Computed values

Ra$_{2}$CoPoO$_{6}$ [Fm-3m] was studied in r²SCAN+U, where its average volume per atom equals 15 Å3/atom.
AgUF6 [P42/m] was studied in r²SCAN+U, where its average volume per atom equals 15 Å3/atom.
ZrNI (zirconium nitride iodide) [Amm2] was studied in r²SCAN+rVV10, where its average volume per atom equals 23 Å3/atom.
AgCu$_{2}$CrCl$_{6}$ [R-3] was studied in GGA-PBE, where its average volume per atom equals 22 Å3/atom.
Within r²SCAN+rVV10, ZnInGaS$_{4}$ [R3m] is found to have an average volume per atom of 21 Å3/atom.
Ag3CuF6 [P21/c] was studied in r²SCAN, where its average volume per atom equals 13 Å3/atom.
Within r²SCAN+rVV10, Rb2CeBr6 [C2/c] (no spin) is found to have an average volume per atom of 32 Å3/atom.
Within r²SCAN, CsCoFeO$_{4}$ [P31c] is found to have an average volume per atom of 18 Å3/atom.
CrO$_{2}$ (chromium dioxide) [I4/m] was studied in r²SCAN, where its average volume per atom equals 12 Å3/atom. In the lab, CrO2 (P42/mnm) shows a volume of 9.50 Å³/atom (diffraction).
Within r²SCAN, GeClF$_{3}$ [R3m] is found to have an average volume per atom of 22 Å3/atom.
NiPtTe [Pnma] was studied in r²SCAN, where its average volume per atom equals 17 Å3/atom.
Within r²SCAN+U, FePO$_{4}$ (ferric phosphate) [C2/c] is found to have an average volume per atom of 13 Å3/atom. As measured, FePO4 (P3121) has a volume of 13.73 Å³/atom (diffraction).
YMgAg [P-62m] was studied in r²SCAN, where its average volume per atom equals 23 Å3/atom. Experimentally, YMgAg (P-62m) has a volume of 23.37 Å³/atom (diffraction).
K4MnSbCl3 [P4/nmm] was studied in GGA-PBE, where its average volume per atom equals 32 Å3/atom.
Within r²SCAN+U+rVV10, MnNbBr$_{4}$ [P6$_{3}$mc] is found to have an average volume per atom of 29 Å3/atom.
Within GGA-PBE, Ru$_{3}$O$_{5}$F [Pmn2$_{1}$] is found to have an average volume per atom of 11 Å3/atom.
K2NaSb [Fm-3m] was studied in r²SCAN+rVV10, where its average volume per atom equals 35 Å3/atom.
BaCoTeO$_{6}$ [P6$_{3}$22] was studied in r²SCAN+U, where its average volume per atom equals 14 Å3/atom.
CsCl-type rubidium fluoride was studied in r²SCAN+rVV10, where its average volume per atom equals 19 Å3/atom. In experiments on RbF (Fm-3m), the volume is 22.43 Å³/atom (diffraction).
Within r²SCAN, RaAu$_{2}$Si$_{2}$ [I4/mmm] is found to have an average volume per atom of 22 Å3/atom.
CaBiF$_{6}$ [R-3] was studied in r²SCAN, where its average volume per atom equals 18 Å3/atom.
Within r²SCAN, CsCu$_{2}$CrSe$_{4}$ [Ama2] is found to have an average volume per atom of 27 Å3/atom.
Within r²SCAN, EuMnSbF [P4/nmm] is found to have an average volume per atom of 21 Å3/atom. As measured, it has a volume of 21.93 Å³/atom (293 K, diffraction).
VNiCl₆ [R3̄] was studied in r²SCAN+rVV10, where its average volume per atom equals 20 Å3/atom.
Within GGA-PBE, NaFeS$_{2}$ [I-42d] is found to have an average volume per atom of 23 Å3/atom. As measured, NaFeS2 (I222) has a volume of 22.84 Å³/atom (diffraction).
Within r²SCAN, Zr$_{3}$Bi [P6$_{3}$/mmc] is found to have an average volume per atom of 23 Å3/atom.
Within r²SCAN+rVV10, MnCr$_{2}$S$_{4}$ (manganese thiochromite) [C2/m] is found to have an average volume per atom of 17 Å3/atom. In experiments on MnCr2S4 (Fd-3m), the volume is 18.45 Å³/atom (diffraction).
Within GGA-PBE, Eu7O5(OH)4 [R-3m] is found to have an average volume per atom of 14 Å3/atom.
NpSi$_{2}$ (neptunium disilicide) [I4$_{1}$/amd] (NM calculation) was studied in r²SCAN, where its average volume per atom equals 17 Å3/atom.
W₂CuYO₈ [P1̄] was studied in r²SCAN, where its average volume per atom equals 13 Å3/atom. As measured, W2CuYO8 (P1) has a volume of 12.59 Å³/atom (diffraction).
Within r²SCAN, HgSbI [Imma] is found to have an average volume per atom of 35 Å3/atom.
K$_{2}$Ti$_{4}$F$_{13}$ [Fmmm] was studied in r²SCAN+U, where its average volume per atom equals 14 Å3/atom.